* Nb7FeLi24O32 in R3m, no. 160: HSEsol (remark: the magnetic order is undecided) largest atomic magnetic moment 2.44 μ_B, magnetic polarization J 0.06 T
* MnHgCl4 in P2/m, no. 10: r2SCAN+rVV10 largest atomic magnetic moment 4.46 μ_B, magnetic polarization J 0.00 T, min(E_non-FM) − EFM -2 meV per magnetic atom
* RuRhS4 in P2_1/c, no. 14: r2SCAN meta-GGA largest atomic magnetic moment 0.41 μ_B, magnetic polarization J 0.00 T, magnitude of the spin polarization at the Fermi level 0.00 %, min(E_non-FM) − EFM -4 meV per magnetic atom
* TlZn4Tb5 in R-3m, no. 166: r2SCAN meta-GGA (remark: 4f moments left out) largest atomic magnetic moment 0.06 μ_B, magnetic polarization J 0.03 T, magnitude of the spin polarization at the Fermi level 3 %
* SnRh2SrSb in P4/nmm, no. 129: r2SCAN meta-GGA (remark: the magnetic order is undecided) largest atomic magnetic moment 0.21 μ_B, magnetic polarization J 0.00 T, magnitude of the spin polarization at the Fermi level 0.00 %, min(E_non-FM) − EFM -1 meV per magnetic atom
* ReNi12Ca7O32 in Cm, no. 8: r2SCAN+U (remark: the magnetic order is undecided) largest atomic magnetic moment 0.97 μ_B, magnetic polarization J 0.10 T, min(E_non-FM) − EFM 0.0 meV per magnetic atom
* Fe4Zn in Fmmm: r2SCAN meta-GGA (remark: the magnetic order is undecided) largest atomic magnetic moment 2.79 μ_B, magnetic polarization J 2.03 T, magnitude of the spin polarization at the Fermi level 42 %, min(E_non-FM) − EFM 3 meV per magnetic atom
* Ni2SbAsO6 in P-1, no. 2: r2SCAN+U+rVV10 largest atomic magnetic moment 1.68 μ_B, magnetic polarization J 0.00 T, min(E_non-FM) − EFM -29 meV per magnetic atom
* La2CuO4 in Cmce: r2SCAN+rVV10 largest atomic magnetic moment 0.50 μ_B, magnetic polarization J 0.00 T, min(E_non-FM) − EFM -98 meV per magnetic atom [lab value: ordered moment = 0.6 μB (for Cu, neutron diffraction)]
* Pd8CuAu2 in C2/m: r2SCAN meta-GGA (remark: the magnetic order is undecided) largest atomic magnetic moment 0.27 μ_B, magnetic polarization J 0.13 T, magnitude of the spin polarization at the Fermi level 39 %, min(E_non-FM) − EFM 3 meV per magnetic atom
* MnFe2Si in Fm-3m, no. 225: r2SCAN meta-GGA largest atomic magnetic moment 2.75 μ_B, magnetic polarization J 0.00 T, magnitude of the spin polarization at the Fermi level 0.00 %, min(E_non-FM) − EFM -49 meV per magnetic atom [lab value: saturation moment per atom = 0.525 μB (magnetization)]
* TiHfAs in Pnma, no. 62: r2SCAN meta-GGA (remark: the magnetic order is undecided) largest atomic magnetic moment 0.29 μ_B, magnetic polarization J 0.00 T, magnitude of the spin polarization at the Fermi level 0.00 %, min(E_non-FM) − EFM -1 meV per magnetic atom